First-principles data

orthorhombic Ba13Ni2In4 in Immm | r2SCAN meta-GGA | net magnetic moment 0.29 μB/atom
CrOF in Pnma | r2SCAN+U fit to orders | magnon bandwidth by the fit to orders 13 meV | Curie-Weiss temperature by the fit to orders -47 K | magnon speed by the fit to orders 3.5 km/s
cubic PtSnTe in P213 | DFT (PBE) | volume 23.9 Å³/atom
cubic KBaMo2O6 in F-43m | r2SCAN+U | largest atomic moment 1.51 μB | magnetisation 0.00 T | lead of parallel spins over the best other order -139 meV per magnetic atom
KNaCoO3 in P21 | HSE06 hybrid DFT | largest atomic moment 2.99 μB | magnetisation 0.00 T | lead of parallel spins over the best other order -188 meV per magnetic atom
normal spinel magnesium orthotitanate | PBE0 | net magnetic moment 0.00 μB/atom
ReO2 in Fm-3m | DFT (PBE) | bulk modulus 313 GPa
hexagonal Co7Ni in P-6m2 | DFT (PBE) | density 9.02 g/cm³ | energy above competing phases 3 meV/atom | cohesive energy 5.00 eV/atom | states at Fermi level 0.93 per eV per atom
CrAs2O7 in P1 | r2SCAN meta-GGA (remark: the magnetic order is undecided) | largest atomic moment 1.68 μB | magnetisation 0.20 T | lead of parallel spins over the best other order 1 meV per magnetic atom
trigonal Eu2Bi2Te2S3 in P-3m1 | r2SCAN+rVV10 | volume 29.1 Å³/atom
cubic rhenium trioxide in Pm-3m | r2SCAN meta-GGA | bulk modulus 266 GPa; vs measured: bulk modulus = 195.3 GPa (cubic, 293 K, adiabatic, Hill average from single-crystal elastic constants, resonance)
MoCl3 in P63/mcm | r2SCAN+U+rVV10 | volume 25.5 Å³/atom; vs measured: MoCl3 (C2/c): volume = 22.32 Å³/atom (diffraction)